Computed values

DFT (PBEsol) run on Mn2Fe3Al4 (P-3m1) finished: volume = 11.8 Å³/atom
DFT (r2SCAN) run on orthorhombic MgIn2Te4 (Ama2, no. 40) finished: volume = 36.2 Å³/atom
hybrid DFT (HSE06) run on TaIr2Co (Ama2) finished: volume = 13.8 Å³/atom
DFT (r2SCAN) run on cubic SiC2N4 (Pn-3m, no. 224) finished: volume = 20.9 Å³/atom
DFT (r2SCAN) run on A-type Eu2O3 (P-3m1) finished: volume = 14.4 Å³/atom [lab value: Eu2O3 (Ia-3): volume 16.05 Å³/atom (diffraction)]
hybrid DFT (HSE06) run on orthorhombic CsAlTe2 (Immm, no. 71), 4 GPa finished: volume = 34.2 Å³/atom
GFN1-xTB (tight binding) run on tetragonal Ag9Zn (P4/m, no. 83) finished: volume = 18.9 Å³/atom
DFT (PBEsol) run on Sn7SiC4 (P3m1) finished: volume = 20.7 Å³/atom
r²SCAN-L run on cubic PuNi3 (Pm-3m, no. 221) finished: volume = 14.3 Å³/atom [lab value: PuNi3 (R-3m): volume 14.64 Å³/atom (diffraction)]
HSE06+D3 run on triclinic C14H8Hg2I4S6 (P-1, no. 2), (001)-plane biaxial strain: +2.25% finished: volume = 19.4 Å³/atom [lab value: unstrained C14H8Hg2I4S6 (P-1): volume 17.91 Å³/atom (100 K, diffraction)]
PET-OMAD-S (machine-learned potential) run on monoclinic Au3BiS4 (C2/m, no. 12) finished: volume = 20.3 Å³/atom
DFT (PBEsol) run on anatase TiO2 (I41/amd, no. 141), (001)-plane biaxial strain: -3% finished: volume = 11.2 Å³/atom [lab value: unstrained TiO2 (I41/amd): volume 11.35 Å³/atom (298 K, diffraction)]
AM05 run on tetragonal Al2GeSe (I-42d, no. 122), 4 GPa finished: volume = 22.3 Å³/atom
DFT (PBEsol) run on chalcopyrite CdSnP2 (remark: doubtful: it relaxed to a cell whose proportions differ from the given one's by over 8%) finished: volume = 25.1 Å³/atom
PET-OMat-S (machine-learned potential) run on tetragonal Co2AuSn (P4/mmm, no. 123), (100)-plane biaxial strain: +1% finished: volume = 14.8 Å³/atom
DFT (PBEsol) run on tetragonal HfTiAg10 (I4/mmm, no. 139) finished: volume = 16.9 Å³/atom
hybrid DFT (HSE06) run on monoclinic Cd4ZnSe3STe (C2, no. 5), Imm2 ordered phase, 20% dissimilar pairs finished: volume = 28.2 Å³/atom
MACE-MPA-0 (machine-learned potential) run on AgInSeTe (R3m), +1.2% biaxial strain in the (0001) plane finished: volume = 32.6 Å³/atom
DFT (LDA) run on trigonal Ni2Ag2In5Bi (P3m1, no. 156), 1.5 GPa finished: volume = 19.8 Å³/atom
rVV10 run on triclinic C6H22Br4N2Sn (P-1, no. 2), 1 GPa finished: volume = 10.8 Å³/atom
DFT (r2SCAN) run on tetragonal Ti4CoGa3 (P4/mmm, no. 123) finished: volume = 14.8 Å³/atom
DFT (r2SCAN) run on hexagonal Cs6AgAuO2 (P-6m2, no. 187) finished: volume = 39.3 Å³/atom
DFT (r2SCAN) run on Nb2Ni2Zn3 (C2/m) finished: volume = 14.0 Å³/atom
hybrid DFT (HSE06) run on cubic In7Te (Fm-3m, no. 225) finished: volume = 28.2 Å³/atom
hybrid DFT (HSE06) run on RuAsSe (P21/c) finished: volume = 17.2 Å³/atom
HSEsol run on orthorhombic Hf3B4 (Immm, no. 71), 10 GPa finished: volume = 11.0 Å³/atom
DFT (PBEsol) run on trigonal Hg2Zn4SeTe5 (P3m1, no. 156) finished: volume = 29.1 Å³/atom
PET-OMat-S (machine-learned potential) run on MnTiVS4 (Cm) finished: volume = 15.8 Å³/atom
hybrid DFT (HSE06) run on trigonal NaLi2AcP2 (P-3m1, no. 164) finished: volume = 20.1 Å³/atom
DFT (LDA) run on tetragonal MoSiC2 (P-4m2, no. 115) finished: volume = 11.4 Å³/atom
DFT (PBEsol) run on MoPt3 (Pm-3m), +1.5% biaxial strain in the (001) plane finished: volume = 15.3 Å³/atom
DFT (PBEsol) run on CdC2N2S2 (C2/c) finished: volume = 18.6 Å³/atom